Simulation summary

AgAlSiTe₄ in I4̄, #82; DFT-r2SCAN; cell volume per atom: 31.3 Å3/atom
Br₅Cs₆F₇V₂ in Amm2, #38; r2SCAN+U; cell volume per atom: 30.7 Å3/atom
GaMnO₆Sb₂ in P1̄, #2; r2SCAN+rVV10; cell volume per atom: 14.7 Å3/atom
half-Heusler BeLiN; DFT-r2SCAN; cell volume per atom: 6.8 Å3/atom; vs lab value: BeLiN (P21/c): volume 8.58 Å³/atom (diffraction)